We ran r2SCAN on SnTe2 (tin ditelluride) in Pnnm, no. 58 and found that its DOS near E_F (about ±0.2 eV) is 0.246 states/eV per atom, its intraband plasma frequency ω_p (isotropic average) is 1.620 eV and its bulk resistivity × MFP, directional mean is 83.47 10⁻¹⁶ Ω m². When Zn2AgMg in P4/mmm, no. 123 (fixed MgPdZn2 cell) is calculated with SevenNet-0 (machine-learned potential), the lowest q = 0 optical phonon frequency ν_opt (minus sign if imaginary) is 102.3 cm^-1. We ran HSE06 on W3Nb in Immm, no. 71 (pressurized to 8 GPa) and found that its V/N is 16 A^3/atom. When Co2YMg2 in I4/mmm, no. 139 is calculated with HSE06, the formation energy is 0.0 eV atom⁻¹. When BiBr3 (bismuth(III) bromide) in C2/m, no. 12 ((001) plane strained biaxially by +0.5%) is calculated with r²SCAN+rVV10, the V/N is 36 A^3/atom. Experimentally, unstrained BiBr3 (C2/m) has a volume of 36.37 Å³/atom (diffraction). We ran SG4 on CdHfN2 in I41/amd (remark: without LO-TO splitting) and found that its ω_max(Γ) is 528 cm^-1. We ran mTASK on AlInCdTe4 in I-4, no. 82 and found that its reciprocal of the direction-averaged inverse hole effective mass is 0.365 mₑ. We ran r2SCAN on HP3-silicon(IV) sulfide (under uniaxial strain of +0.75% in the [110] direction) and found that its energy difference ΔE with respect to the unstrained lattice is 0.091 meV per atom and its uniaxial stress (+ tensile, − compressive) is 0.225 GPa. We ran r2SCAN on AlGa2B3N2As4 in Cm, no. 8 and found that its formation energy is -0.2 eV atom⁻¹. We ran PET-MAD-S 1.6 (machine-learned potential) on SnZrMoSe6 in R3, no. 146 (remark: doubtful: it includes the strain energy of another functional's geometry) and found that its formation energy is -0.7 eV atom⁻¹. We ran r2SCAN on Mg4CsPAs2 in P4/mmm, no. 123 (+2% (100) biaxial strain, out-of-plane dimension fixed) (remark: without LO-TO splitting) and found that its ω_max(Γ) is 317 cm^-1. When InAu3 in Pmmn, no. 59 is calculated with PBEsol, the DOS near E_F (about ±0.2 eV) is 0.304 states/eV per atom. We ran r2SCAN on Sn4Au4La2SrBa in C2/m, no. 12 and found that its V/N is 28 A^3/atom. We ran MS2 on CuRh in R-3m, no. 166 (fixed PtCu cell) (remark: doubtful: the cells may be in different spin or electronic states, so their differences needn't come from the stated change) and found that its DOS near E_F (about ±0.2 eV) is 1.131 states/eV per atom and its mean Fermi speed is 3.841 10⁵ m/s. When YPSe4 in P-1, no. 2 (pressurized to 0.5 GPa) is calculated with rVV10, the calculated bandgap energy is 0.8 eV. We ran MS-PBEl on Sc4SbGaN2 in P-6m2, no. 187 and found that its DOS near E_F (about ±0.2 eV) is 0.452 states/eV per atom. When ZnGeAs2 (zinc germanium diarsenide) in Pna21, no. 33 is calculated with HISS, the V/N is 22 A^3/atom. Experiment gives ZnGeAs2 (I-42d) a volume of 22.40 Å³/atom (diffraction). We ran PBEsol on K2PF5 in I4mm, no. 107 and found that its lowest q = 0 optical phonon frequency ν_opt (minus sign if imaginary) is 63.53 cm^-1, its relative permittivity ε_r (electronic contribution, averaged over directions) is 2.177, its static refractive index n(0) averaged over directions is 1.475 and its double refraction (n_e − n_o) is -0.047. When AlWO4 in Cmmm, no. 65 ((001) plane strained biaxially by -1%) is calculated with r2SCAN, the lowest q = 0 optical phonon frequency ν_opt (minus sign if imaginary) is 148.0 cm^-1. When SnNi6V in P4/mmm, no. 123 is calculated with r2SCAN, the V/N is 12 A^3/atom. When rhombohedral trinickel carbide ((0001) plane strained biaxially by +2.4%) is calculated with PBEsol (remark: without LO-TO splitting), the ω_max(Γ) is 696 cm^-1. When Ga2AuLa3 in P4/mmm, no. 123 ((001) plane strained biaxially by -1.5%) is calculated with LDA, the DOS near E_F (about ±0.2 eV) is 0.877 states/eV per atom, the energy difference ΔE with respect to the unstrained lattice is 2.393 meV per atom and the average of the two in-plane principal stresses (tension taken as positive) is -0.669 GPa. When Al2MgBaSi in Imm2, no. 44 is calculated with SCAN+rVV10 (remark: doubtful: it includes the strain energy of another functional's geometry), the formation energy is -0.3 eV atom⁻¹. We ran r2SCAN on RuN2 (ruthenium dinitride) in Pnnm, no. 58 and found that its longest center-to-vertex distance in the N coordination polyhedron is 1.331 Å.